DFT results

AuGeY [P63mc, no. 186] / DFT (r2SCAN) / unit-cell parameter a: 4.422 angstrom / unit-cell parameter c: 7.414 angstrom; vs measured: a = 4.41, c = 7.309 Å (diffraction)
UAs2 [P4/nmm] / BEEF-vdW / enthalpy of formation: -0.69 eV per atom; vs measured: formation enthalpy -251 kJ/mol, or -0.8671 eV/atom (298 K)
spinel Fe2O4Zn / r2SCAN+U (remark: with HSE06's ε∞) / highest vibrational frequency at Γ including longitudinal-transverse optical splitting: 662 cm-1
Cs2Hg3S4 [Ibam, no. 72], geometry from r2SCAN plus rVV10 nonlocal correlation / DD-RSH-CAM with spin-orbit coupling / computed minimum direct energy gap: 3.55 eV; vs measured: band gap 2.81 eV (direct)
monoclinic Li2O3Zr [C2/c, no. 15] / PBE0 / unit-cell parameter a: 5.397 angstrom / b-axis length: 8.994 angstrom / unit-cell parameter c: 5.407 angstrom / β: 112.66 °; vs measured: a = 5.422, b = 9.022, c = 5.419 Å (neutron powder diffraction, on the paper's own axes)
Ba2YInTe5 [Cmc21] / DFT-PBE / enthalpy of formation: -1.32 eV per atom
B3CsO5 [P212121, no. 19] / r2SCAN0 / computed minimum direct energy gap: 8.36 eV; vs measured: optical gap 7.42 eV (absorption edge)
Au2V [Cmcm, no. 63] / DFT (r2SCAN) (remark: in its own antiferromagnetic order) / net magnetic moment μ: 0.00 Bohr magnetons per atom